First-principles data

formula & space group & system & theory & remark & result & observed \\
\hline
Y4C3 & I-43d & - & r²SCAN+rVV10 & - & density 5.38 g cm⁻³; energy relative to competing phases 39 meV/atom; E_coh per atom 6.20 eV per atom & - \\
TlAl3Te5 & P21 & - & r2SCAN & - & density 4.92 g cm⁻³; energy relative to competing phases 38 meV/atom; E_coh per atom 3.22 eV per atom & - \\
AuRbSe2 & P4/mbm, no. 127 & - & HSEsol & - & average volume per atom 29.1 Å^3/atom & - \\
perovskite NaO3Os & - & - & r2SCAN & - & largest local moment 1.04 μ_B; magnetisation μ0M 0.00 T; E(lowest non-FM order) − E(FM) -201 meV per magnetic atom & ordered moment 1 μB (perovskite, for Os) \\
CsSrSb & P4/nmm & - & HSEsol & - & average volume per atom 46.5 Å^3/atom & - \\
bismuth trichloride & Cmcm, no. 63 & - & r2SCAN & - & E_form -1.14 eV per atom & BiCl3 (phase not stated): formation enthalpy -379 kJ/mol, or -0.982 eV/atom (298 K) \\
Al5Fe2Mn & I4/mmm, no. 139 & - & r2SCAN & the magnetic order is undecided & magnetization M 0.88 μB/atom & - \\
zirconium carbosulfide & R3m, no. 160 & - & r2SCAN & - & shear elastic modulus 121 GPa; modulus of elasticity 294 GPa & - \\
AsN2U2 & P-3m1, no. 164 & - & PBE & - & magnetization M 0.59 μB/atom & - \\
BaO8P2Zn2 & P321, no. 150 & spin-unpolarized & r2SCAN & - & E_form -2.50 eV per atom & - \\
orthorhombic silver sulphate & - & - & r²SCAN+D4 & - & density 5.49 g cm⁻³; energy relative to competing phases -104 meV/atom & density 5450 kg/m³ (302 K) \\
AlInSe4Tl2 & I-42m, no. 121 & - & HSE06 & - & calculated band-gap energy 1.12 eV & - \\
lithium perchlorate & Pnma, no. 62 & - & HSE06 & - & average volume per atom 12.3 Å^3/atom & volume 11.91 Å³/atom (173 K, diffraction) \\
Br3SbXe & I213, no. 199 & - & r²SCAN+rVV10 & - & magnetization M 0.00 μB/atom & - \\
Bi2CdRa2 & Ibam, no. 72 & - & r²SCAN+rVV10 & - & shear elastic modulus 14 GPa; modulus of elasticity 37 GPa & - \\
cesium cadmium triiodide & R-3m, no. 166 & - & r²SCAN+rVV10 & - & first-stage gravimetric iodine release capacity 20.3 % & - \\
NaZnP & P4/nmm & - & a fit to the RPA's screening (on r²SCAN's bands) & - & inverse screening length 1.20 Å⁻¹ & - \\
Ba3CO5 & C2/m, no. 12 & - & r2SCAN & - & E_form -2.54 eV per atom & - \\
cadmium indate & P4122, no. 91 & spin-unpolarized & r2SCAN & - & average volume per atom 13.8 Å^3/atom & CdIn2O4 (Fd-3m): volume 13.75 Å³/atom (diffraction) \\
K2NaOsO6 & Fmm2 & - & r2SCAN & - & density 4.43 g cm⁻³; E_coh per atom 4.22 eV per atom & - \\
K2MnS4Ti & C2, no. 5 & - & PBE & - & density 2.27 g cm⁻³; energy relative to competing phases 3 meV/atom; E_coh per atom 4.09 eV per atom & - \\
CuScSn & P63mc, no. 186 & spin-unpolarized & r2SCAN & - & E_form -0.59 eV per atom & - \\
CuF6GaK & P4/nmm, no. 129 & - & r2SCAN & - & E_form -2.59 eV per atom & - \\
U2Pd2In & P4/mbm & - & r2SCAN & - & density 11.71 g cm⁻³; energy relative to competing phases 32 meV/atom; E_coh per atom 4.76 eV per atom; electronic density of states at the Fermi level N(EF) 0.97 per eV per atom & - \\